Simulation summary

Calculations on MgLiOF (No. 187) with r²SCAN yield a formation energy per atom of -2.97 eV/atom. Calculations on Sn$_7$PbSr$_{16}$O$_{32}$ (No. 10) with r2SCANh yield a formation energy per atom of -2.58 eV/atom. With r²SCAN, we obtain for Ba$_3$GeNb$_{32}$O$_{56}$ (No. 1) a formation energy per atom of -2.71 eV/atom. With r2SCAN+rVV10, we obtain for CdLi$_4$Ge$_2$Te$_3$Se$_4$ (No. 5) a formation energy per atom of -0.76 eV/atom. Calculations on Mg$_2$BaLi$_2$Si$_2$ (No. 166) with r2SCAN+rVV10 yield a formation energy per atom of -0.37 eV/atom. Calculations on CoAl32N31 (P-43m) with r²SCAN yield a formation energy per atom of -1.46 eV/atom. Calculations on Ti$_3$S$_7$ (No. 147) with r2SCAN+rVV10 yield a formation energy per atom of -1.17 eV/atom. With r2SCAN+U, we obtain for V$_2$Mg$_2$Rb$_3$CsF$_{12}$ (No. 194) a formation energy per atom of -3.26 eV/atom. With HSEsol, we obtain for KY2AuO4 (P-3m1) a formation energy per atom of -2.65 eV/atom. Calculations on Zr$_{16}$Si$_4$C$_5$N$_{15}$ (No. 156) with r²SCAN yield a formation energy per atom of -1.54 eV/atom. With HSE, we obtain for NaGa5O8 (P4332) a formation energy per atom of -1.94 eV/atom. Calculations on russellite WBi$_2$O$_6$ with r²SCAN yield a formation energy per atom of -1.84 eV/atom. Experimentally, it has a formation enthalpy of -1.659 eV/atom (oxide-melt solution calorimetry).